Calculated properties

crystal, space group, case, functional, remark, result, experiment
LiLa2FeO6, R-3, "Re substituting for Fe, 1 in 4", r2SCAN, not the ground state, lattice constant a 5.476 Å; lattice constant c 13.25 Å; mean distance from the doped site to its 6 nearest neighbours 1.869 Å; change in volume per atom 2.312 %, -
orthorhombic Cs2Pt3S4, Fmmm, -, r2SCAN, -, lattice constant a 6.459 Å; lattice constant b 10.98 Å; lattice constant c 13.93 Å, "a = 6.39, b = 10.86, c = 13.6 Å (diffraction, on the paper's own axes)"
tetragonal LaIr2Zn2B, P4/mmm, "Ba incorporated on the La sublattice (Ba_La), 1 in 4", r2SCAN, -, lattice constant a 4.153 Å; lattice constant c 5.796 Å; mean distance from the doped site to its 18 nearest neighbours 3.349 Å; change in volume per atom 1.394 %, -
SmRhSi3, I4mm, -, PBEsol, -, lattice constant a 4.161 Å; lattice constant c 9.804 Å, -
cubic perovskite SrFeO3, Pm-3m, -, r2SCAN, -, lattice constant a 3.828 Å; density 5.667 g/cm³; mean distance to the nearest neighbour 2.073 Å; mean distance from Sr to its 12 nearest neighbours 2.707 Å, "a = 3.85 Å (perovskite), density 5.488 g/cm³ (perovskite, from unit-cell volume)"
triclinic Ta2V2C3, P-1, -, r2SCAN, -, lattice constant a 3.067 Å; lattice constant b 5.207 Å; lattice constant c 5.387 Å; density 10.47 g/cm³; mean distance to the nearest neighbour 2.062 Å; mean distance from V to its 4 nearest neighbours 2.031 Å, -
Ba2SiO2S2, P21/m, -, HSE06, -, lattice constant a 6.587 Å; lattice constant b 6.121 Å; lattice constant c 8.120 Å, -
triclinic Ni3Fe2Co, P1, -, r2SCAN, -, lattice constant a 3.559 Å; lattice constant b 4.408 Å; lattice constant c 4.941 Å; density 8.690 g/cm³; mean distance to the nearest neighbour 2.437 Å; mean distance from Co to its 12 nearest neighbours 2.496 Å, -
orthorhombic Pt8In2P, Cmmm, "Ga incorporated on the In sublattice (Ga_In), 1 in 6", r2SCAN, -, lattice constant a 5.596 Å; lattice constant b 5.603 Å; lattice constant c 11.06 Å; mean distance from the doped site to its 12 nearest neighbours 2.800 Å; change in volume per atom -0.894 %, -
L21 FeCo2Ge, -, "Pt incorporated on the Ge sublattice (Pt_Ge), 12.5% Pt", PBEsol, -, lattice constant a 5.661 Å; mean distance from the doped site to its 8 nearest neighbours 2.549 Å; change in volume per atom 0.583 %, -
Au12Cu3Zn, P4/mmm, "In substituting for Au (site 3 of 5), 4.17% In", r2SCAN, -, lattice constant a 4.043 Å; lattice constant c 16.01 Å; mean distance from the doped site to its 12 nearest neighbours 2.855 Å; change in volume per atom 0.594 %, -
delafossite copper aluminum dioxide, R-3m, "Pb incorporated on the Cu sublattice (Pb_Cu), 11.1% Pb", r2SCAN, -, lattice constant a 2.852 Å; lattice constant c 17.39 Å; mean distance from the doped site to its 2 nearest neighbours 2.240 Å; change in volume per atom 3.149 %, -
rhombohedral Ga4Al3P4As3, R3m, -, r2SCAN, -, lattice constant a 3.925 Å; lattice constant c 67.34 Å, -
Ga6PAs5, P31m, -, r2SCAN, -, lattice constant a 6.874 Å; lattice constant c 6.539 Å, -
Ti2GaN, -, "(11-20) film, about 9 Å thick (on the ordered crystal's own axes)", PBEsol, -, lattice constant a 5.136 Å; lattice constant b 6.875 Å; mean distance to the nearest neighbour 2.167 Å; height between the outermost atoms 7.320 Å, -
Cd6SSe3Te2, Pm, "Sb substituting for Te (site 1 of 2), 1 in 8", r2SCAN, -, lattice constant a 7.596 Å; lattice constant b 4.396 Å; lattice constant c 10.86 Å; mean distance from the doped site to its 4 nearest neighbours 2.746 Å; change in volume per atom -0.142 %, -
orthorhombic ordered Sn0.4Ge0.3Si0.3, Imm2, "As incorporated on the Sn sublattice (As_Sn) (site 2 of 4), 25% As", r2SCAN, -, lattice constant a 4.269 Å; lattice constant b 4.194 Å; lattice constant c 28.70 Å; mean distance from the doped site to its 4 nearest neighbours 2.503 Å; change in volume per atom -2.959 %, -
GaAlBAs3, Imm2, -, r2SCAN, -, lattice constant a 3.768 Å; lattice constant b 3.784 Å; lattice constant c 16.51 Å; density 4.688 g/cm³; mean distance to the nearest neighbour 2.302 Å; shortest distance between two atoms 2.198 Å, -
tetragonal BaAu2F12, P-4m2, -, HSE06+D3, -, lattice constant a 6.292 Å; lattice constant c 6.742 Å; density 4.724 g/cm³; mean distance to the nearest neighbour 1.961 Å; mean distance from Au to its 6 nearest neighbours 1.904 Å, -
MgBi2F12, P-1, "Cl substituting for F (site 4 of 6), 1 in 24", r2SCAN+D3(BJ), -, lattice constant a 5.205 Å; lattice constant b 5.513 Å; lattice constant c 8.762 Å; mean distance from the doped site to its 2 nearest neighbours 2.473 Å; change in volume per atom 5.246 %, -
B7P3As2Sb2, R3m, "Bi substituting for Sb (site 2 of 2), 1 in 8", r2SCAN, -, lattice constant a 3.416 Å; lattice constant c 58.67 Å; mean distance from the doped site to its 4 nearest neighbours 2.244 Å; change in volume per atom 0.527 %, -
MgCd4Zn3S8, P3m1, "Sb substituting for S (site 5 of 8), 1 in 24", r2SCAN, -, lattice constant a 4.004 Å; lattice constant c 26.68 Å; mean distance from the doped site to its 4 nearest neighbours 2.679 Å; change in volume per atom 1.448 %, -
vacancy-ordered double perovskite K2RuBr6, -, -, r2SCAN, -, lattice constant a 10.33 Å, -
anti-K2NiF4-type K4OBr2, -, -, r2SCAN, -, lattice constant a 5.146 Å; lattice constant c 16.52 Å, "a = 5.145, c = 16.527 Å (diffraction)"